monoclinic ordered In0.5Ga0.5P0.5As0.5 (space group Pm, no. 6) / MS2 / calculated band gap Eg: 0.25 eV
Ir / vdW-DF / average volume per atom: 15.1 Å3/atom [lab value: volume = 14.15 Å³/atom (diffraction)]
orthorhombic AlInGaSb3 (space group Pmn21, no. 31), 2 + 2 superlattice / MACE-MPA-0 (machine-learned potential) / bulk modulus B0: 46 GPa
BeSiCS, sheet / PBEsol+D3(BJ) (remark: doubtful) / electron affinity: 4.25 eV